Formula	Symmetry	Case	Theory	Remark	Result	expt.
orthorhombic Zn2Cd2STe3	Cmm2	-	GLLB-SC	-	hole effective mass (harmonic mean over directions) 0.233 m_e	-
triclinic Sr2Pb4O4Br3Cl	P1	-	B1WC	doubtful: it includes the strain energy of another functional's geometry	formation energy referenced to the C2/m phases of SrPb2O2Cl2 and SrPb2O2Br2 0.708 meV atom⁻¹	-
PtCu2 intermetallic	-	(001)-cut slab, approx. thickness 11 Å, Ni instead of the outermost Cu	PBEsol+DMFT	-	computed band gap 0.00 eV	-
kesterite CZTSe	I-4	Sc at the Sn position (ScSn), 1 out of 5	DFT (r2SCAN)	-	substitution energy E_sub -2.79 eV	-
Ag4Zn3	P6/mmm	-	PET-MAD-S 1.6 (machine-learned potential)	-	single-crystal elastic constant C44 6.39 GPa; ν (Hill average) 0.381	-
scheelite-type calcium molybdate	-	-	hybrid DFT (HSE06)	-	computed maximum bandgap in the neighbourhood of the Fermi energy 5.066 eV; computed E_gap (HOMO-LUMO) 5.066 eV	band gap = 4.5 eV (tetragonal scheelite, single crystal, optical absorption)
orthorhombic Ta6W5Mo intermetallic	Immm	-	hybrid DFT (HSE06)	-	computed band gap 0.00 eV	-
orthorhombic scandium platinum aluminum germanide (Sc2Pt4AlGe)	Amm2	neutral antisite Al on the Pt sublattice (AlPt) (next to 1 Al, 2 Ge, 4 Pt and 4 Sc), 24-site supercell, all Δμ = 0 relative to the elemental phases	DFT-LDA	doubtful: it includes the strain energy of another functional's geometry	energy of formation 0.90 eV	-